OFR2 gives B2 TiRu [Pm-3m] (-4.5% uniaxial strain along [111]) a computed bandgap energy of 0.00 eV. Experiment gives unstrained TiRu (B2, Pm-3m) a band gap of 0 eV (a metal, no gap).
SOGGA predicts that CdHg2S3 [Cc] has a computed bandgap energy of 0.00 eV.
DFT-HSE06 gives BaCa5O18Sr2Ta4 [P-6] a computed bandgap energy of 6.00 eV.
r2SCANh predicts that Al2O3 (aluminum(III) oxide) [C2/m] (in the unit cell of Ga2O3) has a computed bandgap energy of 5.44 eV. When unstrained Al2O3 (θ, C2/m) is measured, the band gap is 7.4 eV.
LC-ωPBE predicts that Sb2Se2Te [R3m] (+2.4% uniaxial strain along [1-100]) has a computed bandgap energy of 4.33 eV.
HSE06+D3(BJ) gives AuCl6Zr [P-1] (-2% equibiaxial strain in (010)) a computed bandgap energy of 0.00 eV.
WC predicts that Ir5CuAl4 [P4/mmm] has a computed bandgap energy of 0.00 eV.
DFT-HSE06 gives Sc2S3 (discandium trisulfide) [Immm] a computed bandgap energy of 2.03 eV. In the lab, Sc2S3 (Fddd) shows a band gap of 2.78 eV.
r2SCANh predicts that NaAuF2 [P63/mmc] has a computed bandgap energy of 1.22 eV.
DFT-HSE06 gives ScZn2 [Cmmm] a computed bandgap energy of 0.00 eV.
DFT-HSE06 predicts that AgAlHfPd [F-43m] (at 10 GPa) has a computed bandgap energy of 0.00 eV.
DFT-r2SCAN predicts that AgHf [Pmma] has a computed bandgap energy of 0.00 eV.
DFT-PBEsol predicts that 2H-elemental silicon ((10-10) plane strained biaxially by +3%, remaining dimensions unchanged) (remark: doubtful: the gap is so narrow that the bands may be crossed or inverted) has a computed bandgap energy of 0.13 eV. When unstrained Si (4-layer polytype, P63/mmc) is measured, the band gap is 1.2 eV (optical transmission).
HSEsol gives AlGaRu [Cmcm] (in the unit cell of MgRuGa) a computed bandgap energy of 0.00 eV.
vdW-DF3-opt2 predicts that GaInN6Y4 [Cm] has a computed bandgap energy of 0.99 eV.
GW (G0W0@HSE06) gives KLa2NbO6 [C2/m] (+3% equibiaxial strain in (010)) a computed bandgap energy of 5.73 eV.
r2SCAN+D4 gives InSiS3 [P-31m] (+1% biaxial strain in the (0001) plane, other dimensions held) a computed bandgap energy of 1.57 eV.
r2SCAN+D4 predicts that BGa3P6Sb2 [Pmm2] has a computed bandgap energy of 0.00 eV.
DFT-HSE06 gives Pb2S3Se [Pm] a computed bandgap energy of 1.32 eV.
r2SCAN+D4 predicts that BiSSbSeTe [Cm] has a computed bandgap energy of 0.48 eV.
WC gives Ba2Br6Sr [P-62m] a computed bandgap energy of 3.55 eV.
B3PW91 predicts that Cu2TeCl6 [R-3] has a computed bandgap energy of 2.95 eV.
DFT-r2SCAN predicts that wurtzite gallium mononitride [P63mc] has a computed bandgap energy of 2.30 eV. As measured, it has a band gap of 3.4 eV (bulk).
DFT-HSE06 gives Mg4S4SeTeZn2 [Cm] a computed bandgap energy of 3.53 eV.